Computed values

GdIn3 in Pm-3m, no. 221
functional: DFT (PBE)
heat of formation: -0.44 eV atom⁻¹

Sr2CuO2Cl2 in I4/mmm, no. 139
functional: RPBE
remark: it relaxed far from the starting structure
cell length a: 3.998 Å
c-axis lattice parameter: 19.758 Å
expt.: a = 3.972, c = 15.613 Å (K2NiF4-type body-centred tetragonal, 300 K, neutron diffraction)

LiI in Fm-3m, no. 225
functional: DFT (PBE)
heat of formation: -1.20 eV atom⁻¹
expt.: formation enthalpy -271.1 kJ/mol (NaCl type, 298 K)

chalcopyrite CdGeP2 in I-42d, no. 122, on the r2SCAN structure
functional: PBE0
calculated direct gap Eg^dir: 2.29 eV
expt.: band gap 1.8 eV

tetragonal WSi2 in I4/mmm, no. 139
functional: rev-vdW-DF2
V/N: 13.6 Å³/atom
expt.: volume 13.48 Å³/atom (diffraction)

EuBiW2O9 in Pnma, no. 62
functional: r2SCAN+rVV10
spin moment at the Eu site: 5.92 Bohr magnetons

DyFeO3 in Pnma, no. 62
functional: DFT (PBE)
static εr: 53.0
expt.: static permittivity 24.2 (along b, 2 K, LCR meter at 27 kHz)

ordered Ba0.6Sr0.4TiO3 in C2/m, no. 12
functional: RPBE
calculated direct gap Eg^dir: 1.89 eV
expt.: Ba0.6Sr0.4TiO3 (alloy, Pm-3m): smallest direct gap 3.55 eV (film, optical transmission)

cotunnite-type PbBr2, on the r2SCAN+rVV10 structure
functional: evGW0
calculated direct gap Eg^dir: 4.92 eV
expt.: band gap 4.23 eV (from exciton spectrum)

SrZrO3 in Pnma, no. 62
functional: r2SCAN meta-GGA
atomization energy per atom: 6.79 eV atom⁻¹

pyrope (Mg3Al2Si3O12)
functional: HSE06+D3
calculated direct gap Eg^dir: 7.35 eV
expt.: band gap 8.7 eV (pyrope, 300 K, normal-incidence specular reflectance)

chalcopyrite CuGaTe2 in I-42d, no. 122
functional: AM05
K0: 53 GPa
expt.: bulk modulus 44 GPa (chalcopyrite)

CsDyCdSe3 in Cmcm, no. 63
functional: AM05
cell length a: 4.239 Å
b lattice parameter: 16.183 Å
c-axis lattice parameter: 11.012 Å
expt.: a = 4.242, b = 15.827, c = 11.083 Å (153 K, diffraction, on the paper's own axes)

orthoferrite TbFeO3
functional: HSE06+D3
remark: 4f levels left out
calculated electronic band gap: 3.62 eV

chalcopyrite MnGeAs2
functional: revPBE+D3
V/N: 22.2 Å³/atom

ferroelectric LiNbO3
functional: r2SCAN meta-GGA
optical dielectric constant: 4.90
expt.: electronic permittivity 4.5 (single crystal, at 1060 nm, square of refractive index at 1.06 um)

Na2In2SiS6 in Cc, no. 9
functional: r2SCAN meta-GGA
cell length a: 11.983 Å
b lattice parameter: 7.900 Å
c-axis lattice parameter: 12.316 Å
lattice parameter β: 108.23 °

spinel ZnGa2O4 in Fd-3m, on the r2SCAN structure
functional: LC-ωPBE
calculated direct gap Eg^dir: 10.09 eV

cubic perovskite BaTiO3
functional: PBE0
calculated direct gap Eg^dir: 4.05 eV
expt.: band gap 3.41 eV (thermal gap from high-temperature equilibrium conductivity (above 600 C), conductivity minimum vs PO2)

α-Ti in P63/mmc, no. 194
functional: r2SCAN+D3
C33: 204 GPa
C44: 52.5 GPa
C66: 52.5 GPa
expt.: C33 180.7 GPa (α, hexagonal close-packed, single crystal, 298 K, adiabatic), C44 46.7 GPa (hexagonal, single crystal, 293 K), C66 35.2 GPa (hexagonal, single crystal, 298 K)

gamma-Sn3N4
functional: r2SCAN+D4
K0: 192 GPa
expt.: bulk modulus 149 GPa (γ, spinel, equation of state)

Ti3AlC2 in P63/mmc
functional: vdW-DF2
C33: 268 GPa
C44: 106 GPa
C66: 124 GPa

corundum-type Ti2O3
functional: rev-vdW-DF2
cell length a: 5.080 Å
c-axis lattice parameter: 13.894 Å
expt.: a = 5.139, c = 13.659 Å (D5_1)

alpha-FeP4
functional: r2SCAN+rVV10
V/N: 14.3 Å³/atom
expt.: FeP4 (C2221): volume 14.13 Å³/atom (diffraction)

beta-Ga2O3, on the r2SCAN+rVV10 structure
functional: r2SCAN meta-GGA
remark: of the electrons alone, at long wavelengths
refractive index n: 1.94
refractive index anisotropy (Δn): 0.0320
expt.: refractive index 1.89 (β)

YbTe in Fm-3m
functional: vdW-DF3-opt2
remark: the same as its TO mode, since it is a metal in this method
LO phonon frequency at Γ: 121 cm⁻¹
expt.: zone-centre LO phonon 145 cm⁻¹ (IR)

SrMg3SiN4 in I41/a, no. 88
functional: SCAN
V/N: 12.4 Å³/atom
expt.: volume 12.40 Å³/atom (293 K, diffraction)

B2 ScCu in Pm-3m
functional: r2SCANh
cell length a: 3.241 Å
expt.: a = 3.257 Å (experimental lattice constant quoted from earlier work)

CaTaO2N in Pmc21, no. 26
functional: vdW-DF3-opt2
heat of formation: -2.63 eV atom⁻¹

α-MoSi2 in I4/mmm, no. 139
functional: r2SCAN meta-GGA
V/N: 13.4 Å³/atom
expt.: volume 13.42 Å³/atom (diffraction)

CsNbB2O6 in Pmn21, no. 31
functional: DFT-LDA
heat of formation: -2.80 eV atom⁻¹

rock-salt CrN in Fm-3m
functional: rev-vdW-DF2
K0: 262 GPa
expt.: bulk modulus 257 GPa (powder, 300 K, synchrotron X-ray diffraction in a large-volume press)